Q: What does DFT-r2SCAN give for the (001) surface of Hf3Nb2C3N2 [I4/mmm] (11.3 Å film)?
A: The surface energy is 2.19 J/m2.

Task: estimate the DFT-HSE06 result for a neutral tellurium monovacancy (site 3 of 4) in MgCd3Se2Te2 [P3m1, trigonal] (48-atom host supercell).
Answer: calculated widest gap near the Fermi level 1.055 eV and calculated gap between filled and empty levels 1.055 eV

Task: estimate the DFT-r2SCAN result for a film with its surfaces parallel to the (100) planes of Ca2Ir2In (roughly 10 angstroms thick, using the ordered phase's crystallographic axes, outermost calcium atoms replaced by barium).
Answer: density of states within about 0.2 eV of the Fermi level 0.508 states/eV per atom

Task: estimate the r2SCAN+SOC result for a Cu2SnS3(010) slab [Imm2, orthorhombic] (17.1 Å slab).
Answer: surface energy 0.36 J/m2

Q: What does PET-OMat-S (machine-learned potential) give for a copper substitutional on nickel in LaRhNiSi2 [I-4m2, tetragonal] (sublattice concentration 1/5)?
A: The substitution energy is 0.62 eV.

Task: estimate the MS-B86bl result for a neutral C vacancy (next to 3 Mo and 3 Nb) in TaNbMo2C2 [P3m1] (24-atom cell).
Answer: density of states within about 0.4 eV of the Fermi level 0.524 states/eV per atom

Q: What does DFT (LDA) give for a neutral H interstitial in CaYPd6 [P-6m2] (24-atom cell)?
A: The density of states within about 0.4 eV of the Fermi level is 0.721 states/eV per atom.

Task: estimate the MEAM (force field) result for MnFe4Ni5 [P4/m, tetragonal].
Answer: lowest optical phonon at the zone centre (negative if imaginary) 130.6 cm⁻¹

Q: What does DFT-PBEsol give for TaNi5 [Cmmm, orthorhombic]?
A: The elastic Debye temperature is 439.3 K.

Q: What does DFT-PBEsol give for ZnGeN2 [I-42d, tetragonal]?
A: The lowest optical phonon at the zone centre (negative if imaginary) is 166.3 cm⁻¹, the mean electronic relative permittivity is 6.128 and the long-wavelength refractive index (mean over directions) is 2.475.
As measured, ZnGeN2 (alloy, P63mc) has a refractive index of 2.35 (film, at 632.8 nm, rutile prism coupling).

Task: estimate the r2SCAN+SOC result for NdSbTe [P4/nmm, tetragonal] (remark: doubtful: the run may have ended in a false, metastable or unconverged electronic or spin state).
Answer: net moment 1.05 μB/atom

Q: What does DFT-r2SCAN give for Ta3Nb2VC6 [C2/m, monoclinic]?
A: The density of states within about 0.4 eV of the Fermi level is 0.395 states/eV per atom.

Q: What does DFT-r2SCAN give for a film with its surfaces parallel to the (001) planes of AuAg4 (thickness ≈ 10 Å, indexed as {100} in the underlying cubic cell) (remark: doubtful)?
A: The work function is 4.16 eV.

Q: What does DFT-r2SCAN give for Ge substituting for O (4-fold site) in In2Si2O7 [Fd-3m] (1 in 28)?
A: The substitution energy is 9.39 eV.

Q: What does DFT-HSE06 give for ordered InTe0.5Se0.5 [R-3m, rhombohedral] (remark: doubtful: it includes the strain energy of another functional's geometry)?
A: The energy of formation is -0.39 eV/atom.

Task: estimate the HSE03 result for a Zn2Ga2Al3(100) slab [C2/m, monoclinic] (17.1 Å slab) (remark: doubtful: it includes the strain energy of another functional's geometry).
Answer: surface energy 0.79 J/m2